## rhombohedral Zn2AuRb in R3m
r2SCAN meta-GGA results
volume: 27.7 Å³/atom

## tetragonal In3LiAs2Se2 in P-4m2
r2SCAN+rVV10 results
volume: 26.9 Å³/atom

## ScGeTe in P-3m1
r2SCAN meta-GGA results
volume: 26.5 Å³/atom

## trigonal Al2BaO4 in P-31m
r2SCANh results
volume: 14.4 Å³/atom
measured: Al2BaO4 (P6322): volume 14.82 Å³/atom (diffraction)

## SnSb2Te4 in R-3m
r2SCAN+rVV10 results
volume: 32.5 Å³/atom

## trigonal Sn4In17Mg4Y5N30 in P3
r2SCAN meta-GGA results
volume: 15.5 Å³/atom

## Mn3GeO8 in Pmmm
HSE06 hybrid DFT results
volume: 9.2 Å³/atom

## Mg2Ir in I4/mmm
rev-vdW-DF2 results
volume: 16.6 Å³/atom

## Cu3TaSe4 in P-43m
B3LYP results
volume: 25.5 Å³/atom

## trigonal Al4TiC4 in P-3m1
r2SCAN meta-GGA results
volume: 11.1 Å³/atom

## rhombohedral PtI2 in R-3
r2SCAN meta-GGA results
volume: 35.1 Å³/atom

## tetragonal ThSiC2 in I-42d
r2SCAN meta-GGA results
volume: 14.0 Å³/atom

## orthorhombic YRbF4 in Cmcm, ISPIN = 1
r2SCAN meta-GGA results
volume: 20.9 Å³/atom

## orthorhombic SnCa2O4 in Pbca
r2SCAN meta-GGA results
volume: 13.5 Å³/atom
measured: SnCa2O4 (Pbam): volume 13.02 Å³/atom (diffraction)

## rhombohedral SrAl2O7B2 in R32
r2SCAN meta-GGA results
volume: 13.9 Å³/atom
measured: volume 13.84 Å³/atom (diffraction)

## rhombohedral Y3PN4 in R3m
r2SCAN meta-GGA results
volume: 13.6 Å³/atom

## CaMnSiS4 in Pmn21
r2SCAN meta-GGA results
volume: 25.4 Å³/atom

## tetragonal NiFe2TaTi2As3 in I-4m2
r2SCAN meta-GGA results
volume: 14.7 Å³/atom

## hexagonal Al2Be3Y3Si in P-62m
r2SCAN meta-GGA results
volume: 18.8 Å³/atom

## rhombohedral Sc4Ag3NaS8 in R-3m
HSEsol results
volume: 18.9 Å³/atom

## Lu4HfGe2O12 in Cm
HSE06 hybrid DFT results
volume: 11.8 Å³/atom

## hexagonal InMg2B2 in P63/mmc
r2SCAN meta-GGA results
volume: 14.4 Å³/atom

## tetragonal TaY4N5 in I4/m
r2SCAN meta-GGA results
volume: 13.5 Å³/atom

## monoclinic ordered TiSe0.5S1.5 in C2/m
r2SCAN+rVV10 results
volume: 20.1 Å³/atom